Experimentally, MnTlCl3 (phase not stated) has an ordered moment of 4.7 μB (for Mn, 77 K).
Task: estimate the SCAN result for cubic perovskite MnTlCl3 (Pm-3m).
Answer: Mn spin moment 4.36 Bohr magnetons

In the lab, Cu2MnAl (Fm-3m) shows an ordered moment of 3.7 μB (for Mn, 77 K, neutron diffraction).
Task: estimate the GGA-PBE result for Cu2MnAl Heusler alloy (Fm-3m).
Answer: Mn spin moment 3.37 Bohr magnetons

Experiment gives MnF2 (P42/mnm) an ordered moment of 5 μB (rutile, for Mn).
Task: estimate the r2SCAN+rVV10 result for rutile MnF2.
Answer: Mn spin moment 4.20 Bohr magnetons

Measurements on MnCO3 (R-3c) find an ordered moment of 5 μB (calcite, for Mn).
Q: What does HSEsol give for calcite-type MnCO3?
A: The Mn spin moment is 4.28 Bohr magnetons.

In experiments on WMnO4 (P2/c), the ordered moment is 4.5 μB (wolframite, monoclinic P2/c, for Mn, 9 K, neutron diffraction).
Q: What does GGA-PBEsol give for monoclinic WMnO4 (P2/c)?
A: The Mn spin moment is 3.84 Bohr magnetons.

Task: estimate the HSE result for hexagonal MnPtGa (P63/mmc).
Answer: Mn spin moment 4.31 Bohr magnetons

Experimentally, Al2MnO4 (Fd-3m) has an ordered moment of 3.91 μB (cubic, for Mn, 4.2 K).
Task: estimate the HSE06+D3 result for Al2MnO4 spinel (Fd-3m) (remark: D3 may have made this false).
Answer: Mn spin moment 3.98 Bohr magnetons

Measurements on SnMnPd2 (Fm-3m) find an ordered moment of 4.2 μB (for Mn).
Q: What does LAK give for cubic SnMnPd2 (Fm-3m)?
A: The Mn spin moment is 4.30 Bohr magnetons.